First-principles data

1. orthorhombic Sn6SiGeO16 in Pmmm: DFT (LDA) mean distance from Si to its 6 nearest neighbours 1.841 Å
2. monoclinic PtNi6(1 0 0) surface in C2/m, 10.0 Å slab: DFT-PBEsol mean distance to the nearest neighbour 2.429 Å, distance between the film's outermost nuclei 9.234 Å, shortest distance between two atoms 2.399 Å
3. Sc3In2AlN6 in P2/m: DFT-r2SCAN mean distance from Sc to its 6 nearest neighbours 2.251 Å, mean distance from In to its 6 nearest neighbours 2.307 Å
4. zinc-blende gallium monoarsenide in F-43m, substitutional germanium impurity at the arsenic site (Ge_{As}), 1/16 substitution: DFT-PBEsol theoretical widest gap near the Fermi level 0.340 eV, theoretical gap between filled and empty levels 0.000 eV [expt.: undoped GaAs (zincblende, F-43m): band gap 1.42 eV (300 K, spectroscopic ellipsometry)]
5. cubic elemental iron(1 1 0) surface in Fm-3m, 12.0 Å slab: DFT-PBEsol (remark: doubtful) mean distance to the nearest neighbour 2.335 Å, distance between the film's outermost nuclei 10.57 Å, shortest distance between two atoms 2.279 Å
6. rock-salt ScN in Fm-3m, (001) surface, 9.0 Å film: rev-vdW-DF2 (remark: doubtful: the gap is so narrow that the bands may be crossed or inverted) theoretical band gap 0.08 eV [expt.: bulk ScN (Fm-3m): band gap 0.9 eV]
7. cuprite red copper oxide(1 1 1) surface, 9.8 Å slab: DFT-PBEsol theoretical smallest direct gap 0.561 eV [expt.: bulk Cu2O (Pn-3m): band gap 2.0 eV (bulk)]
8. rhombohedral GeBiSbTe4 in R3m, sheet, 2 layers thick: rev-vdW-DF2 theoretical band gap 0.49 eV [expt.: bulk GeBiSbTe4 (trigonal, R-3m): band gap 0.2 eV]